{"compound": "wurtzite AlAs", "space_group": "P63mc", "method": "DFT-LDA", "low-frequency dielectric constant": 11.4, "measured": "AlAs (zincblende, F-43m): static permittivity 10.1 (300 K)"}
{"compound": "ordered Sc0.5Ga0.5N", "space_group": "P3m1, No. 156", "system": "+4.5% (11-20) biaxial strain, out-of-plane dimension fixed", "method": "GGA-PBEsol", "low-frequency dielectric constant": 14.8}
{"compound": "anatase-type tin(IV) oxide", "system": "+2.4% (001) biaxial strain", "method": "r²SCAN", "low-frequency dielectric constant": 9.5, "measured": "unstrained SnO2 (P42/mnm): static permittivity 9 (ceramic)"}
{"compound": "lead zirconate titanate 50/50", "space_group": "P4mm, No. 99", "method": "GGA-PBE", "remark": "doubtful", "low-frequency dielectric constant": 153.1, "measured": "PbZr0.5Ti0.5O3 (tetragonal perovskite, mainly c-axis oriented, slight rhombohedral content, P4mm): static permittivity 250 (film, along c, 300 K, LCR meter)"}
{"compound": "wurtzite AlN", "space_group": "P63mc", "system": "+0.5% uniaxial strain along [0001]", "method": "GGA-PBEsol", "low-frequency dielectric constant": 8.6, "measured": "unstrained AlN (wurtzite, P63mc): static permittivity 8.8"}
{"compound": "carborundum", "space_group": "P3m1, No. 156", "method": "GGA-PBE", "low-frequency dielectric constant": 10.5, "measured": "SiC (4H, P63mc): static permittivity 10"}
{"compound": "antifluorite dilithium telluride", "system": "ε_[001] = -4.5%, uniaxial", "method": "GGA-PBE", "low-frequency dielectric constant": 8.5}
{"compound": "Be1 Se1 Te1 Zn1", "space_group": "P3m1, No. 156", "method": "GGA-PBEsol", "remark": "doubtful", "low-frequency dielectric constant": 9.8}
{"compound": "half-Heusler HfPtGe", "space_group": "F-43m", "method": "GGA-PBE", "remark": "doubtful", "low-frequency dielectric constant": 21.1}
{"compound": "wurtzite ZnTe", "space_group": "P63mc", "method": "GGA-PBEsol", "remark": "doubtful", "low-frequency dielectric constant": 11.0, "measured": "ZnTe (zincblende): static permittivity 10.1 (clamped)"}
{"compound": "La1 O2 Rb1", "space_group": "R-3m, No. 166", "method": "DFT-LDA", "low-frequency dielectric constant": 17.8}
{"compound": "Al2 In1 P3", "space_group": "P3m1, No. 156", "method": "GGA-PBE", "low-frequency dielectric constant": 11.5}
{"compound": "Al1 Ga1 O3", "space_group": "R3c, No. 161", "method": "r²SCAN", "low-frequency dielectric constant": 12.0}
{"compound": "wurtzite BeS", "space_group": "P63mc", "system": "at 20 GPa", "method": "GGA-PBE", "low-frequency dielectric constant": 6.7}
{"compound": "Al1 B2 N4 Sc1", "space_group": "P-42m, No. 111", "method": "GGA-PBEsol", "low-frequency dielectric constant": 15.5}
{"compound": "gamma-gallium monoselenide", "space_group": "R3m, No. 160", "method": "PBE+D3(BJ)", "remark": "doubtful", "low-frequency dielectric constant": 10.4, "measured": "GaSe (phase not stated): static permittivity 10.6 (in the basal plane)"}
{"compound": "C2 Si1 Ti1", "space_group": "P3m1, No. 156", "method": "r²SCAN", "low-frequency dielectric constant": 17.8}
{"compound": "Hf1 In2 Mg1 O6", "space_group": "P-3m1, No. 164", "system": "ε_[11-20] = +0.75%, uniaxial", "method": "GGA-PBEsol", "low-frequency dielectric constant": 19.6}
{"compound": "ordered Ge0.5Si0.5C", "space_group": "P-6m2, No. 187", "system": "-0.75% (0001) biaxial strain", "method": "PBE+D3(BJ)", "low-frequency dielectric constant": 16.6}
{"compound": "Al2 Ga1 N3", "space_group": "P3m1, No. 156", "method": "GGA-PBEsol", "low-frequency dielectric constant": 9.0}
{"compound": "titanic chloride", "space_group": "P2/c, No. 13", "system": "keeping the HfCl4 lattice", "method": "PBE+D3(BJ)", "low-frequency dielectric constant": 6.8}
{"compound": "Ga2 In1 P3", "space_group": "P3m1, No. 156", "system": "+1.5% (0001) biaxial strain", "method": "GGA-PBEsol", "remark": "doubtful", "low-frequency dielectric constant": 14.1}
{"compound": "rocksalt zinc monoxide", "method": "GGA-PBE", "low-frequency dielectric constant": 30.3, "measured": "ZnO (P63mc): static permittivity 9 (300 K, bulk material)"}
{"compound": "Mg2ZnO3", "space_group": "I4/mmm", "method": "GGA-PBEsol", "low-frequency dielectric constant": 13.7}